r2SCAN+rVV10 run on rhombohedral InYF6 (R-3) finished: calculated band gap = 6.8 eV
DFT-HSE06 run on monoclinic CuTe2Br (P21/c) finished: calculated band gap = 1.3 eV; vs measured: optical gap = 1.2 eV (single crystal, 298 K, spectral reflectance)
DFT-HSE06 run on triclinic Ag6Ba2S5 (P-1) finished: calculated band gap = 1.6 eV
DFT-HSE06 run on tetragonal Mg3Te2I2 (P-4m2) finished: calculated band gap = 3.8 eV
DFT-PBE run on rock-salt titanium carbide finished: calculated band gap = 0.0 eV
DFT-HSE06 run on tetragonal sodium hexafluoroplumbate (Na2PbF6) (P42/mnm) finished: calculated band gap = 5.7 eV
DFT-HSE06 run on orthorhombic ZnNa2F4 (Pbca) finished: calculated band gap = 6.8 eV
DFT-HSE06 run on rhombohedral TlSbO3 (R-3) finished: calculated band gap = 3.3 eV
DFT-r2SCAN run on SmY2Pd2 (R-3) (remark: 4f levels left out) finished: calculated band gap = 0.0 eV
r2SCAN+D4 run on trigonal zirconium nitride chloride (ZrNCl) (P-3m1) finished: calculated band gap = 1.5 eV; vs measured: ZrNCl (R-3m): band gap = 3.0 eV
HSE06+D3 run on cubic copper(I) telluride finished: calculated band gap = 1.0 eV; vs measured: Cu2Te (phase not stated): band gap = 1.04 eV (300 K, indirect)
r2SCAN+rVV10 run on cubic NiBiSe (P213) finished: calculated band gap = 0.0 eV
DFT-HSE06 run on MgZnTe2 (I-42d) finished: calculated band gap = 2.8 eV
an optimally tuned hybrid with spin-orbit coupling run on rhombohedral AlTlO2 (R32) finished: calculated band gap = 3.7 eV
r2SCAN+rVV10 run on half-Heusler YPdSb (F-43m) finished: calculated band gap = 0.3 eV
r2SCAN+rVV10 run on rhombohedral TaCuO3 (R-3c) finished: calculated band gap = 0.9 eV; vs measured: band gap = 2.23 eV (powder, diffuse reflectance)